Calculated properties

According to optB86b-vdW, Ba3MgTa2O9 in P-3m1 has a computed Eg^dir of 3.54 eV. According to evGW0, tetragonal CsAuCl3 perovskite in No. 139 (structure relaxed with r2SCAN+rVV10) has a computed Eg^dir of 1.35 eV. At the an optimally tuned hybrid with spin-orbit coupling level, olivine Cd2GeO4 (structure from r2SCAN relaxation) shows a computed Eg^dir of 3.61 eV. At the r2SCAN+D4 level, α-Ag3VO4 shows a computed Eg^dir of 1.47 eV. At the HSE06 with spin-orbit coupling level, diamond-cubic Ge in Fd-3m (on the r2SCAN structure) shows a computed Eg^dir of 0.66 eV. At the HSEsol level, rock-salt MnS shows a computed Eg^dir of 3.34 eV. At the r2SCAN-L level, beta-AgI shows a computed Eg^dir of 1.72 eV. Experimentally, it has a band gap of 2.8 eV. At the AM05 level, ZnAl2O4 spinel shows a computed Eg^dir of 4.06 eV. At the mBJ level, 2H-MoSe2 in No. 194 (structure relaxed with r2SCAN+rVV10) shows a computed Eg^dir of 1.39 eV. Experimentally, it has a smallest direct gap of 1.57 eV (300 K, A exciton transition energy, exciton binding not added). According to vdW-DF3-opt2, Cd4As2I3 in Pa-3 has a computed Eg^dir of 1.26 eV. According to PBE0, beta-LiGaO2 (structure from r2SCAN relaxation) has a computed Eg^dir of 5.81 eV. Experiment gives it a band gap of 5.6 eV (powder, optical band gap). At the B3LYP level, Tl6SeI4 in P4/mnc (remark: it relaxed far from the starting structure) shows a computed Eg^dir of 2.97 eV. In experiments on it, the optical gap is 1.86 eV (at an unstated temperature). At the PBE0 level, TlAsSe2 in No. 14 (remark: it relaxed far from the starting structure) shows a computed Eg^dir of 2.45 eV. According to HSE06 with spin-orbit coupling, wurtzite-stannite Cu2CdGeS4 in Pmn21 (on the r2SCAN structure) has a computed Eg^dir of 1.67 eV. As measured, Cu2CdGeS4 (Pmn21) has a band gap of 2.05 eV (orthorhombic). According to HSE06+D3, Ce15B8N25 in R-3c has a computed Eg^dir of 0.52 eV. According to r²SCAN, Bi2Hg3S2Cl8 in No. 12 has a computed Eg^dir of 3.37 eV. As measured, it has an optical gap of 3.26 eV (at an unstated temperature, by optical measurement). According to QSGW with the vertex, BaZnOS in No. 63 (structure from r2SCAN relaxation) has a computed Eg^dir of 4.60 eV. At the DD-RSH-CAM with spin-orbit coupling level, Y2Mo4O15 in P21/c (on the r2SCAN structure) shows a computed Eg^dir of 6.67 eV. At the r2SCANh level, hexagonal InN shows a computed Eg^dir of 0.62 eV. Experiment gives InN (P63mc) a band gap of 0.7 eV (wurtzite, 298 K, approximate). According to r²SCAN, FeV2O4 in Fd-3m has a computed Eg^dir of 0.46 eV. According to rVV10, rock-salt MgS has a computed Eg^dir of 3.53 eV. According to rVV10, braunite (Mn7SiO12) has a computed Eg^dir of 0.20 eV. According to QSGW, InGaO3 II (structure from r2SCAN relaxation) has a computed Eg^dir of 5.33 eV. Experimentally, InGaO3 (β-Ga2O3 type, C2/m) has a band gap of 3.3 eV (approximate). At the BEEF-vdW level, NbBr5 in No. 2 shows a computed Eg^dir of 1.64 eV.